Compound; Space group; System; Method; Remark; Volume [Å³/atom]; lab value
Mn₂Ni₅Si; Pbam; -; DFT-PBEsol; -; 11.0; -
CsCu₂P; I4₁/amd; under 1 GPa pressure; WC; -; 28.2; -
Mo₂W₃Ni; Amm2; under 8 GPa pressure; DFT-r2SCAN; -; 14.8; -
Ag₅Au₃; P4/mmm; -; EAM (force field); -; 17.0; -
Nb2MoPt; P4/mmm; -; MACE-MPA-0 (machine-learned potential); -; 16.8; -
epsilon-niobium mononitride; -; under 3 GPa pressure; PET-OMat-S (machine-learned potential); -; 11.0; NbN (Fm-3m) at ambient pressure: volume 10.52 Å³/atom (diffraction)
CoFeAl; I4mm; -; BEEF-vdW; -; 12.0; -
K3AsP2; C2/c; -; DFT-PBEsol; -; 32.0; -
molybdenum disulphide (MoS₂); P-6m2; -; PET-OMat-S+D3(BJ) (machine-learned potential); -; 17.9; MoS2 (R3m): volume 17.73 Å³/atom (diffraction)
Co₅PdNi₂; R3m; under 10 GPa pressure; MACE-MPA-0 (machine-learned potential); -; 11.1; -
La₃Al₁₅Si₅O₃₇; Cc; -; DFT-r2SCAN; doubtful: the cell isn't fully relaxed; 10.2; -
TaIrCoCu; F-43m; -; MS-PBEl; -; 13.4; -
Nb₂RuAg₃; P6₃/mmc; -; mBEEF; -; 16.9; -
Pb₆S₅Se; C2/m; -0.8% strain applied along the [100] axis; SevenNet-l3i5 (machine-learned potential); -; 27.5; -
Ti₅Te₄; I4/m; -2% strain applied along the [110] axis; DFT-r2SCAN; -; 21.5; unstrained Ti5Te4 (I4/m): volume 21.65 Å³/atom (diffraction)
V₃Mo₄; I4/mmm; -; DFT-PBEsol; -; 14.2; -